MACE-MPA-0 (machine-learned potential) run on ZnCu3 [Fm-3m, No. 225] finished: lowest Γ-point phonon frequency excluding acoustic modes (imaginary reported as negative) = 146.9 1/cm
HSE06 run on Li3Cl2At [Imm2, No. 44], -1.2% (001) biaxial strain finished: V/N = 24.9 Å³/atom
HSE06 run on CuAlSiSe4 [I-4, No. 82] finished: theoretical bandgap energy = 3.01 eV
MS-B86bl run on beryllium chloride (BeCl2) [I-42d, No. 122] finished: V/N = 23.3 Å³/atom [lab value: BeCl2 (Ibam): volume = 22.58 Å³/atom (diffraction)]
r2SCAN+rVV10 run on Nb2IrAl3 [P63/mmc] finished: V/N = 15.4 Å³/atom
PBEsol run on RbCu3TeSe [P3m1] finished: formation energy = -0.26 eV atom⁻¹
SCAN run on TiSn3SSe7 [P3m1, No. 156] finished: me* = 0.72 m0
MACE-MPA-0 (machine-learned potential) run on TaNi5 [C2/m, No. 12] (remark: without LO-TO splitting) finished: top zone-centre optical mode = 227 1/cm
PET-MAD-S 1.6 (machine-learned potential) run on Hf3N4 [R-3m] finished: E − E(I-43d) = 17.71 meV per atom
r2SCAN run on CdZn2HgSeTe3 [Cm, No. 8], +2% (001) biaxial strain finished: V/N = 30.7 Å³/atom
r2SCAN run on Si3C [P-3m1, No. 164], uniaxial strain ε = +2% along [11-20] finished: V/N = 14.9 Å³/atom
LDA+SOC run on GaAlNAs [P3m1, No. 156], pressure: 3 GPa finished: V/N = 15.6 Å³/atom
DD-PBE0 run on AuAlS2 [P2/c, No. 13], uniaxial strain ε = +2.25% along [001] finished: theoretical bandgap energy = 1.50 eV
vdW-DF3-opt1 run on ReMoS3Te [P3m1], at 1.5 GPa finished: V/N = 18.5 Å³/atom
r2SCAN run on GaSbSe4 [P-42c] finished: harmonic mean of the directional hole effective masses = 0.640 m0
r2SCAN run on Mn5Os [Cmmm, No. 65] (remark: doubtful: it relaxed to a cell whose proportions differ from the given one's by over 8%) finished: D(E) averaged from about 0.2 eV below to about 0.2 eV above EF = 0.745 states/eV per atom, spin polarisation in the vicinity of the Fermi level = -2.51 %, isotropic shear modulus μ (Hill approximation) = 79.63 GPa, VRH-averaged elastic modulus E = 194.9 GPa, highest spin magnetic moment among all atomic sites = 3.602 μB, ν (Hill average) = 0.224
r2SCAN+D3(BJ) run on SnTe2 [R-3m] finished: lowest Γ-point phonon frequency excluding acoustic modes (imaginary reported as negative) = 21.13 1/cm
PBEsol run on Y3AlIn2O9 [Cc, No. 9] finished: low-frequency dielectric constant = 12.9
MACE-MPA-0 (machine-learned potential) run on Ag3CuCl4 [I-42m, No. 121] finished: elastic stiffness coefficient c44 = 4.69 GPa, ν (Hill average) = 0.449, longitudinal wave velocity of the polycrystalline aggregate = 3.063 km s⁻¹, transverse wave speed cT in a polycrystalline solid = 0.936 km s⁻¹, θD^el = 107.4 K
PET-OMAD-S (machine-learned potential) run on CsRb2KH4 [P4/mmm, No. 123] finished: θD^el = 196.2 K
SevenNet-0+D3(BJ) (machine-learned potential) run on Zn2SnSiO6 [R3, No. 146] finished: elastic stiffness coefficient c44 = 19.33 GPa, ν (Hill average) = 0.386, longitudinal wave velocity of the polycrystalline aggregate = 6.067 km s⁻¹, transverse wave speed cT in a polycrystalline solid = 2.615 km s⁻¹, θD^el = 403.3 K
r2SCANh run on BaHfN2 [P4/nmm, No. 129] finished: theoretical bandgap energy = 2.32 eV [lab value: band gap = 2.17 eV (polycrystal, optical absorption edge)]
WC run on Hf2Ti3NbN6 [P-3m1, No. 164] (remark: doubtful: it includes the strain energy of another functional's geometry) finished: formation energy = -2.05 eV atom⁻¹
LDA run on Ba2AgO2F [R-3m, No. 166] finished: me* = 0.88 m0
r2SCAN+D3(BJ) run on wolframite-type scandium tantalate, uniaxial strain ε = -2% along [100] finished: E_strain = 2.378 meV per atom, uniaxial normal stress (compression negative) = -3.220 GPa
r2SCAN+D3(BJ)-ATM run on CdZnSeTe [Pmm2, No. 25] finished: V/N = 28.3 Å³/atom
DD-RSH-CAM run on YScGe2O7 [C2, No. 5], -1.6% (001) biaxial strain finished: theoretical minimum direct band gap = 7.972 eV
PET-OMat-S (machine-learned potential) run on TiCoAg [I4mm, No. 107] finished: V/N = 14.8 Å³/atom
r2SCAN run on TiCu3Ga4 [P4/mmm] finished: density = 7.735 g/cm^3, mean NN distance = 2.657 Å, lattice parameter along the a axis = 3.890 Å, lattice constant c = 7.340 Å, average distance from the Ga site to its 12 nearest neighbors = 2.700 Å
vdW-DF3-opt1 run on epsilon-Hf3N2 finished: V/N = 13.6 Å³/atom
LDA run on WMoSiGe3 [Amm2, No. 38] finished: D(E) averaged from about 0.2 eV below to about 0.2 eV above EF = 0.207 states/eV per atom
CHGNet 0.3.0 (machine-learned potential) run on W2NiAl3 [R-3m], -4.5% uniaxial strain along [0001], other dimensions held finished: lowest Γ-point phonon frequency excluding acoustic modes (imaginary reported as negative) = -28.34 1/cm